First-principles data

GeSi2N4 (Pm) was studied in DFT-PBEsol, where its lattice constant a equals 7.739 Å, its lattice constant b equals 2.967 Å and its lattice constant c equals 7.768 Å.
Within DFT-PBEsol, TiRu2Nb (110) (Fm-3m) (8.7 Å film) is found to have a mean distance to the nearest neighbour of 2.596 Å, a distance between the film's outermost nuclei of 6.701 Å and a shortest distance between two atoms of 2.498 Å.
Within DFT-r2SCAN, a substitutional boron impurity at the carbon site (B(C)) in TaCr3CN3 (P3m1) (1 in 4) is found to have a density of states within about 0.4 eV of the Fermi level of 0.485 states/eV per atom.
wurtzite SiGe (11-20) (P6_3mc) (9.9 Å film, hydrogen-capped) was studied in PET-OMAD-S (machine-learned potential), where its surface energy relative to the bulk and H2 molecules equals 0.229 J/m².
Within SevenNet-0 (machine-learned potential), a neutral silicon monovacancy (V(Si)) in SnSiO4 (I4_1/amd) (36-atom cell, from the pure elements) is found to have a formation energy of 13.38 eV.
Within PBE+D3(BJ), a 2D sheet of Sn5S9Se (Cm) (2 layers) (remark: doubtful) is found to have an electron affinity of 5.29 eV.
Within DFT-PBE, ReW2 (001) (Fmmm) (19.9 Å film) is found to have a density of states within about 0.2 eV of the Fermi level of 0.845 states/eV per atom.
cubic SrCl2 (111) (4.0 Å film) was studied in HSE06@PBE, where its electron affinity equals 1.85 eV.
Within DFT-PBE, a neutral zirconium-on-hafnium antisite (Zr(Hf)) in W4ZrHf (F-43m) (24-atom cell) is found to have a mean outward shift of the defect site's first shell of neighbours of 0.004 Å and a largest shift of a host atom of 0.005 Å.
A neutral hydrogen interstitial defect (H(i)) in hcp Al (36-atom cell, from the pure elements) was studied in WC (remark: doubtful: it includes the strain energy of another functional's geometry), where its formation energy equals 0.61 eV.
SnAgNi2 (110) (Fm-3m) (8.6 Å film) was studied in DFT-PBEsol, where its work function equals 4.72 eV.
Within PET-OMAD-S (machine-learned potential), ZnMg3S4 (11-20) (R-3m) (5.5 Å film) is found to have a surface energy of 1.02 J/m2.
A neutral tin monovacancy (V(Sn)) in a sheet of SnS2 (36-atom cell) was studied in HSE06@PBE, where its calculated widest gap near the Fermi level equals 1.782 eV and its calculated gap between filled and empty levels equals 1.782 eV.
Within DFT-PBE, a neutral fluorine interstitial defect (F(i)) in monoclinic HfO2 (24-atom cell, from the pure elements) is found to have a formation energy of 0.36 eV.
SnAuNi2 (110) (Fm-3m) (8.6 Å film) was studied in DFT-PBEsol, where its surface energy equals 1.24 J/m2.
NiPtZr2 (Amm2) was studied in DFT-PBEsol, where its bulk modulus equals 167 GPa.
A neutral silicon-on-germanium antisite (Si(Ge)) (3-fold site) in SnSi3C2Ge2 (P3m1) (32-atom cell) was studied in DFT-PBE, where its density of states within about 0.4 eV of the Fermi level equals 0.091 states/eV per atom.
GaInSb2 (010) (Cm) (14.1 Å film) was studied in DFT-PBEsol, where its density of states within about 0.2 eV of the Fermi level equals 0.415 states/eV per atom.
HfPbBa2O6 (Fm-3m) was studied in DFT-PBEsol, where its volume equals 14.9 Å³/atom.
Within DFT-PBEsol, a neutral oxygen monovacancy (V(O)) (next to 1 Hf, 1 Sn and 1 Ti) in SnTiHf2O8 (Immm) (24-atom cell) is found to have a mean outward shift of the defect site's first shell of neighbours of -0.028 Å and a largest shift of a host atom of 0.783 Å.
SnPbSe2 (11-20) (R-3m) (17.3 Å film) was studied in DFT-HSE06, where its calculated smallest direct gap equals 0.992 eV.
InAlSc4N6 (C2/m) was studied in DFT-r2SCAN, where its transverse speed of sound in a polycrystal equals 5.383 km/s and its elastic Debye temperature equals 795.0 K.
Within DFT-PBEsol, SnMgSb2 (R3m) is found to have a density of states within about 0.2 eV of the Fermi level of 0.170 states/eV per atom and a mean Fermi velocity of 3.660 10⁵ m/s.
Within HSE06@PBE, InAl4N5 (C2/m) is found to have a calculated band gap of 4.26 eV. As measured, Al0.8In0.2N (alloy, P63mc) has a band gap of 4.24 eV (film, along c, 300 K, spectroscopic ellipsometry).
Within DFT-r2SCAN, Pt4Pd2Ge3 (Amm2) is found to have a density of 14.51 g/cm³, a mean distance to the nearest neighbour of 2.506 Å, a lattice constant a of 3.656 Å, a lattice constant b of 11.38 Å, a lattice constant c of 6.663 Å and a mean distance from Pt to its 10 nearest neighbours of 2.768 Å.
Within DFT-PBE, a substitutional cadmium impurity at the aluminum site (Cd(Al)) in AlSc3N4 (R-3m) (1 in 4) (remark: doubtful) is found to have a net spin moment of the cell of 0.326 μB and a largest spin moment on one atom of 0.033 μB.
Within DFT (LDA), the (0001) facet of quartz (SiO2) (P3_221) (5.5 Å film) (remark: doubtful: it includes the strain energy of another functional's geometry) is found to have a surface energy of 2.51 J/m2. Measurements on SiO2 (quartz, P3121) find a mean surface energy of 0.78 J/m² (powder).
Within HSE06@PBE, a 2D sheet of ZnSnSSe (R3m) (2 layers) (remark: doubtful) is found to have an ionization energy of 5.58 eV.
Within DFT-PBEsol, a neutral indium monovacancy (V(In)) in spinel In2CdO4 (Fd-3m) (28-atom cell) is found to have a mean outward shift of the defect site's first shell of neighbours of 0.241 Å and a largest shift of a host atom of 0.266 Å.
Within DFT-PBE, Zn3Mg5 (Amm2) is found to have a volume of 19.1 Å³/atom.
Within DFT-PBEsol, the (10-10) surface of MgZnO2 (R-3m) (4.3 Å film) is found to have a calculated smallest direct gap of 0.943 eV. When MgZnO2 (alloy, P63mc) is measured, the band gap is 4.5 eV (film).
Bi2Sb2S3Te3 (Cm) was studied in PBE+D3(BJ), where its calculated band gap equals 0.43 eV.